Simulation summary

Within HSEsol, Li3CdGaS4 (I-4) is found to have a magnetic moment of 0.00 μB/atom. Pb2HgF6 (P-62c) (compare: mixture) was studied in DFT-LDA, where its LDA equilibrium volume equals 13.72 Å3/atom and its energy of formation ΔEf (DFT-LDA) equals -2.195 eV/atom. Na3LiIrO4 (P-1) was studied in DFT (r2SCAN), where its maximum local magnetic moment equals 1.18 μB, its magnetization equals 0.00 T and its min(E_non-FM) − EFM equals -9 meV per magnetic atom. Y3Mn5Fe (P1) was studied in DFT (r2SCAN), where its maximum local magnetic moment equals 3.89 μB, its magnetization equals 0.14 T, its magnitude of the spin polarisation P at the Fermi energy equals 9 % and its min(E_non-FM) − EFM equals -191 meV per magnetic atom. YTiCoSn (F-43m) was studied in DFT (r2SCAN), where its calculated density equals 6.70 g/cm^3, its energy relative to the most stable decomposition products equals 739 meV per atom, its crystal binding energy relative to isolated atoms equals 4.09 eV/atom and its density of states at the Fermi level equals 0.64 per eV per atom. Fe6Rh2N (I4/mmm) was studied in DFT (r2SCAN), where its calculated density equals 8.47 g/cm^3, its crystal binding energy relative to isolated atoms equals 4.92 eV/atom and its density of states at the Fermi level equals 0.442 per eV per atom. Within r²SCAN+rVV10, K2CuPdCl6 (Pc) is found to have a calculated VBM–CBM gap of 0.53 eV. ordered K0.5Li1.5S (P4/nmm) (gap: HSE06, wavelength: 589, thickness: 500) was studied in r²SCAN+rVV10 with independent particles and HSE06's gap, where absorption reaches 1 per μm (remark: by direct transitions alone, 0.20 eV above the indirect gap), where its photon energy at which the absorption coefficient reaches 1 μm⁻¹ equals 4.70 eV. (PCl3)(P4O9) (Cm) was studied in r²SCAN+D4, where its cell volume per atom equals 18.6 Å3/atom. As (P2/m) was studied in DFT (r2SCAN), where its magnetic moment equals 0.00 μB/atom. Within r²SCAN+U, NiMnFe2O6 (R3) is found to have an enthalpy of formation of -1.66 eV/atom. GdScN2 (R-3m) was studied in DFT (PBE), where its shear modulus G equals 118 GPa and its E equals 288 GPa. Within r²SCAN+rVV10, LuThBi (I4/mmm) is found to have a magnetic moment of 0.00 μB/atom. Y6NiAl2 (Immm) was studied in DFT (r2SCAN), where its enthalpy of formation equals -0.31 eV/atom. Mn2SnOF4 (Imm2) was studied in DFT (r2SCAN), where its enthalpy of formation equals -2.41 eV/atom. Na4Cu3Cr6Se12 (P2/m) was studied in r²SCAN+rVV10, where its enthalpy of formation equals -0.80 eV/atom. Li2MnF4 (C2/c) was studied in r²SCAN+U+rVV10, where its calculated minimum vertical gap between the valence and conduction bands equals 4.14 eV. Within r²SCAN+rVV10, CrO(SeO4) (C2/c) is found to have an enthalpy of formation of -1.26 eV/atom. Within r²SCAN+U, CoFeF7 (Imma) is found to have an enthalpy of formation of -2.10 eV/atom. Within hybrid DFT (HSE06), MnSi2O5 (C2/c) is found to have a maximum local magnetic moment of 4.18 μB, a magnetization of 0.00 T and a min(E_non-FM) − EFM of -3 meV per magnetic atom. MgSnAsP (I2_12_12_1) was studied in HSE06, on r²SCAN+rVV10's cells, where its HSE06 band gap volume deformation potential equals -5.35 eV and its HSE06 bandgap pressure coefficient dE_g/dP equals 90.1 meV per GPa. CsNaCu6S4 (C2/m) was studied in DFT (r2SCAN), where its calculated density equals 5.13 g/cm^3, its energy relative to the most stable decomposition products equals 45 meV per atom and its crystal binding energy relative to isolated atoms equals 3.62 eV/atom. LiNi2FeO4 (Imma) was studied in r²SCAN+U, where its cell volume per atom equals 9.0 Å3/atom. Within DFT (r2SCAN), La2Pd3P4 (P-4m2) is found to have a magnetic moment of 0.00 μB/atom. Within DFT (r2SCAN), K2EuNbO4S (P4/nmm) is found to have a maximum local magnetic moment of 6.04 μB, a magnetization of 0.00 T and a min(E_non-FM) − EFM of -4 meV per magnetic atom. Within DFT (r2SCAN), HfTa7WCu (P4/nmm) is found to have a shear modulus G of 60 GPa and an E of 163 GPa. Within r²SCAN+rVV10, K2SrI4 (I-42d) is found to have a cell volume per atom of 39.3 Å3/atom. Within DFT (PBE), BS (boron monosulfide) (R-3m) is found to have a calculated VBM–CBM gap of 2.72 eV. Measurements on it find a band gap of 3.1 eV (rhombohedral layered r-BS, powder, 300 K, UV-visible absorption spectroscopy). CuNi(SeO3)2 (P2_1/c) was studied in a test of r²SCAN+U's magnetic order (no splitting calculated), where its average altermagnetic spin splitting (HSE06) equals 0.000 eV. Within r²SCAN+rVV10, NaCuMn2O6 (Cmcm) (remark: the magnetic order is undecided) is found to have a maximum local magnetic moment of 2.50 μB and a magnetization of 0.00 T. Within r²SCAN+rVV10, TlAlAs2O6 (P312) is found to have a bulk modulus B of 48 GPa. Li7Mn5As6 (C222) was studied in DFT (r2SCAN), where its maximum local magnetic moment equals 4.15 μB, its magnetization equals 0.50 T, its magnitude of the spin polarisation P at the Fermi energy equals 100 % and its min(E_non-FM) − EFM equals -206.5 meV per magnetic atom.